Calculated properties

crystal	space group	case	method	volume [Å³ per atom]	experimental value
Ge4Si5C3	P3m1	+1.6% biaxial strain in the (0001) plane	DFT (r2SCAN)	16.3	-
B7N3P3As	Imm2	at 4 GPa	hybrid DFT (HSE06)	9.0	-
Mo3Re5	P4/mmm	-	PET-OMat-S (machine-learned potential)	15.4	-
Ga3SiCP2N	Pm	-	DFT (r2SCAN)	15.0	-
Sc3RuGa2Zn3 intermetallic	P-62m	-	DFT (r2SCAN)	17.3	-
SiBr3	R-3	-	r2SCAN+D3(BJ)	33.6	SiBr3 (C2/m): volume 33.76 Å³/atom (173 K, diffraction)
indium chromium oxide InCrO2	C2/m	-	PET-OMat-S (machine-learned potential)	13.4	-
Pd2Ge	P63/mmc	-	SCAN+rVV10	14.7	-